DFT results

DFT-PBEsol gives the (010) surface plane of ordered NiGe0.5Si0.5 (space group P21/m, monoclinic) (6.7-Å-thick slab) a vacuum work function of 4.73 eV.
DFT-PBEsol gives the (110) surface plane of chalcopyrite copper indium sulfide (5.8-Å-thick slab) an ionization potential of 5.21 eV. In experiments on CuInS2 (I-42d), the ionisation energy is 5.05 eV.
PET-OMat-S (machine-learned potential) gives β-strontium disilicide (space group I41/amd, tetragonal) an E_f of -0.37 eV per atom. In the lab, it shows a formation enthalpy of -120.9 kJ/mol (298 K, Knudsen effusion mass spectrometry and weight loss).
DFT (LDA) predicts that an ultrathin sheet of 1T-titanium diselenide (space group P-3m1, trigonal) (5L) has a vacuum work function of 5.62 eV.
DFT-PBEsol gives the (11-20) surface plane of NaSbSeTe (space group R3m, rhombohedral) (8.4-Å-thick slab) an E_vac − E_CBM of 3.52 eV.
DFT-PBE gives a neutral Mo vacancy in WMoSe2Te2 (space group P3m1) (24-atom cell, from the pure elements) (remark: doubtful: it includes the strain energy of another functional's geometry) an E_f of 3.45 eV.
PBE0@PBE predicts that the (10-10) surface plane of magnesium telluride (space group P63mc, hexagonal) (4.0-Å-thick slab) has an ionization potential of 6.71 eV.
DFT-PBEsol gives ordered Ta0.5Nb0.5 (space group P21/m, monoclinic) an electronic density of states near the Fermi level (within about 0.2 eV) of 1.337 states/eV per atom, a Voigt–Reuss–Hill shear modulus of 55.03 GPa, a Young's modulus (Voigt–Reuss–Hill average) of 151.0 GPa, a ν_H of 0.372, a longitudinal wave velocity of the polycrystalline aggregate of 4.572 km s⁻¹ and a transverse acoustic velocity v_T in polycrystalline form of 2.062 km s⁻¹.
DFT-r2SCAN predicts that the (010) surface plane of HfWO4 (space group Cmmm, orthorhombic) (10.4-Å-thick slab) has a vacuum work function of 3.02 eV.
r2SCAN+D3(BJ) predicts that a sheet of 4H-SnS2 (space group P63mc) (2 layers) has an ionization potential of 7.03 eV. Experimentally, SnS2 (P-3m1) has an ionisation energy of 6.44 eV (single crystal, 300 K, slight surface contamination, possible band bending, XPS).
SevenNet-0 (machine-learned potential) gives the (100) surface plane of YCuAs2 (space group P4/nmm, tetragonal) (7.7-Å-thick slab) a specific surface energy of 0.74 J/m2.
PET-OMat-S+D3(BJ) (machine-learned potential) predicts that Bi substituting for Mo (next to 6 Se) in Mo2SSe3 (space group P3m1) (1 in 8) has a substitution energy of 4.97 eV.
DFT-r2SCAN gives the (11-20) surface plane of ordered In0.8Ga0.2P (space group R3m, rhombohedral) (6.1-Å-thick slab) an ionization potential of 5.47 eV.
DFT (LDA) gives P substituting for S (next to 4 Zn) in CdZn3S2Se2 (space group P3m1) (1 in 8) (remark: doubtful) a total magnetic moment per cell of 0.000 Bohr magnetons and a maximum local spin moment of 0.000 Bohr magnetons.
DFT-r2SCAN predicts that neutral v(Nb) in TaNbCN (space group R3m, rhombohedral) (28-site supercell, all Δμ = 0 relative to the elemental phases) has an E_f of 1.84 eV.
DFT (LDA) predicts that the (11-20) surface plane of ordered Mg0.25Cd0.5Zn0.25O (space group P3m1, trigonal) (6.8-Å-thick slab) (remark: doubtful: it includes the strain energy of another functional's geometry) has a specific surface energy of 1.16 J/m2.